Within HSE06, MnNa2F6 in P-31m (spins antiparallel between neighbouring (10-10) planes) is found to have a cell volume per atom of 12.6 Å3/atom.
Cu2RhSc3Ge3 in Amm2 was studied in GGA-PBEsol, where its cell volume per atom equals 15.8 Å3/atom.
SnSi4Ge4C in Cm (ε_biax = +1.5% in the (100) plane) was studied in r2SCANh+SOC, where its cell volume per atom equals 20.3 Å3/atom.
yttrium ruthenate pyrochlore was studied in PET-OMat-S (machine-learned potential), where its cell volume per atom equals 12.1 Å3/atom.
IrLiSi2O6 in R3 was studied in CHGNet 0.3.0 (machine-learned potential), where its cell volume per atom equals 8.7 Å3/atom.
Within GGA-PBEsol, InMnRh2 in P4/mmm is found to have a cell volume per atom of 14.9 Å3/atom.
Within GGA-PBEsol, magnesium tin nitride in Cm is found to have a cell volume per atom of 14.0 Å3/atom.
Within r2SCAN+SOC, TaRh in Pmma is found to have a cell volume per atom of 15.6 Å3/atom.
Within GGA-PBEsol, Cu6GdLaCa in P6/mmm is found to have a cell volume per atom of 18.8 Å3/atom.
UReB3 in P63/mmc (+2.4% biaxial strain in the (0001) plane) was studied in SevenNet-l3i5 (machine-learned potential), where its cell volume per atom equals 11.8 Å3/atom. As measured, unstrained UReB3 (P63/mmc) has a volume of 11.40 Å³/atom (diffraction).
Within r²SCAN, Ag7Ge in Fm-3m (+1% biaxial strain in the (001) plane) is found to have a cell volume per atom of 17.4 Å3/atom.
Within PET-OMat-S (machine-learned potential), TiTaMoCo in Imm2 is found to have a cell volume per atom of 15.3 Å3/atom.
BiCoLa4Sb in Amm2 (under uniaxial strain of -1.5% in the [100] direction) was studied in HSE06, where its cell volume per atom equals 29.9 Å3/atom.
Within rev-vdW-DF2, TiMoSn2S8 in P2/m is found to have a cell volume per atom of 20.9 Å3/atom.
Co2Fe2Mn3 in Fmmm was studied in GGA-PBEsol, where its cell volume per atom equals 10.7 Å3/atom.
Within r²SCAN, perovskite lutetium nickelate in Pnma is found to have a cell volume per atom of 10.2 Å3/atom. Measurements on LuNiO3 (P21/c) find a volume of 10.31 Å³/atom (diffraction).
Within optB88-vdW, RbCsBrI in P4/mmm (under uniaxial strain of -2% in the [100] direction) is found to have a cell volume per atom of 49.8 Å3/atom.
Li12As2BiP in Imm2 was studied in PET-OMAD-S (machine-learned potential), where its cell volume per atom equals 16.5 Å3/atom.
Within vdW-DF, MgTaRu2 in P4/mmm is found to have a cell volume per atom of 16.2 Å3/atom.
Within CHGNet 0.3.0 (machine-learned potential), CrBi4Te7 in C2/m (+1.6% biaxial strain in the (010) plane) is found to have a cell volume per atom of 33.4 Å3/atom.
Cd6S2SeTe3 in P3m1 was studied in SevenNet-l3i5 (machine-learned potential), where its cell volume per atom equals 31.8 Å3/atom.
Mo2W2Se3Te5 in P3m1 was studied in rev-vdW-DF2, where its cell volume per atom equals 23.5 Å3/atom.
Within r²SCAN, zinc selenide in R3m is found to have a cell volume per atom of 22.7 Å3/atom. Measurements on ZnSe (F-43m) find a volume of 22.55 Å³/atom (diffraction).
Cu3Ag4Co in P3m1 (ε_biax = -1.5% in the (10-10) plane) was studied in MACE-MPA-0 (machine-learned potential), where its cell volume per atom equals 14.9 Å3/atom.